Simulation summary

| formula | space group | system | method | remark | ionization potential (IP) [eV] | experimental value |
|---|---|---|---|---|---|---|
| alpha-PbF2 | Pnma | (010) surface, 7.8 Å film | rVV10 | - | 6.87 | - |
| Ga₃AlN₄(010) surface | Cm, monoclinic | d_slab = 4.8 Å | WC | - | 5.50 | - |
| Si₃N₄ | - | film with its surfaces parallel to the (0001) planes, ~7 Å thick | DFT-LDA | - | 5.86 | - |
| Ga₃P₂As(100) surface | I4̄m2, tetragonal | d_slab = 7.8 Å | HSE06@PBE | - | 5.57 | - |
| MgZn3S2Se2 | P3m1 | (11-20) surface, 4.0 Å film | DFT (r2SCAN) | - | 6.41 | - |
| RbScO₂(112̄0) surface | P6₃/mmc, hexagonal | d_slab = 6.6 Å | DFT (r2SCAN) | - | 3.50 | - |
| TlCl(001) surface | Fm3̄m, cubic | d_slab = 9.8 Å | DFT (PBEsol) | - | 5.61 | - |
| MgZnSe2 | - | (11-20) film, about 10 Å thick, with O for the outermost Se | HSE06@PBE | - | 6.11 | - |
| CdHgZn₃S₅(112̄0) surface | R3m, rhombohedral | d_slab = 5.9 Å | DFT (PBE) | - | 6.02 | - |
| ZrSnS₄ | P2/m, monoclinic | isolated sheet, 1-layer slab | DFT-LDA | - | 6.68 | - |
| BiSb₃Te₆ | Cm, monoclinic | isolated sheet, 2-layer slab | DFT-LDA | - | 5.00 | - |
| AlCl₃ | C2/m, monoclinic | isolated sheet, 1-layer slab | PBE0@PBE | - | 9.28 | - |
| alpha-quartz GeO₂(0001) surface | - | d_slab = 7.6 Å | SCAN | - | 8.61 | - |
| ZnTe | F-43m | (110) surface, 6.6 Å film | DFT (PBEsol) | - | 5.29 | ionisation energy 5.76 eV ((110) face) |
| SnGe₅(010) surface | Imm2, orthorhombic | slab thickness 12.4 Å, H-passivated | DFT (PBEsol) | - | 4.18 | - |
| HfGeO₄(001) surface | P2/c, monoclinic | d_slab = 9.9 Å | DFT (PBE) | - | 5.70 | - |
| MgCd₂Zn₂Te₅(010) surface | Imm2, orthorhombic | d_slab = 4.5 Å | DFT (PBEsol) | - | 5.43 | - |
| BiSbSeTe2 | C2/m | sheet, 2 layers | DFT-LDA | - | 5.17 | - |
| AlBAsSb(112̄0) surface | R3m, rhombohedral | d_slab = 3.9 Å | r²SCAN+D3(BJ) | - | 5.51 | - |
| wurtzite BN(112̄0) surface | - | d_slab = 5.1 Å | DFT (PBE) | - | 6.56 | - |
| WMoO₆ | Pm, monoclinic | isolated sheet, 2-layer slab | DFT-LDA | doubtful | 7.99 | - |
| Hf₂Zr₂S₅Se₃ | Cm, monoclinic | isolated sheet, 1-layer slab | DFT (r2SCAN) | - | 6.19 | - |
| Bi₃SbTe₆ | Pm, monoclinic | isolated sheet, 1-layer slab | PBE+D3 | doubtful | 4.47 | - |
| zinc blende GaP(110) surface | - | d_slab = 5.8 Å | PBE+D3(BJ) | - | 5.36 | ionisation energy 5.95 eV ((110) face) |
| As₂Se₃ | C2/m, monoclinic | isolated sheet, 2-layer slab | DFT-LDA | - | 5.30 | - |
| anatase IrO₂(110) surface | - | d_slab = 5.5 Å | DFT (PBEsol) | - | 5.64 | - |
| KNaTe(001) surface | Pnma, orthorhombic | d_slab = 9.4 Å | PBE0@PBE | - | 4.41 | - |
| RuTe₂ | - | film with its surfaces parallel to the (010) planes, ~13 Å thick, outermost Te replaced by S | DFT (PBE) | - | 4.81 | - |
| ScTlSe₂(112̄0) surface | R3̄m, rhombohedral | d_slab = 5.9 Å | LAK | - | 4.61 | - |
| HfO2 | Pca21 | (100) surface, 5.3 Å film | DFT (r2SCAN) | - | 7.61 | - |
| SnGeSe₂ | P2₁/m, monoclinic | isolated sheet, 1-layer slab | DFT (PBEsol) | - | 4.81 | - |
| AlSb(110) surface | F4̄3m, cubic | d_slab = 10.9 Å | hybrid DFT (HSE06) | - | 5.27 | ionisation energy 5.22 eV (single crystal, (110) face, 2e+17 carriers per cm³, 300 K, p-type, photoemission threshold) |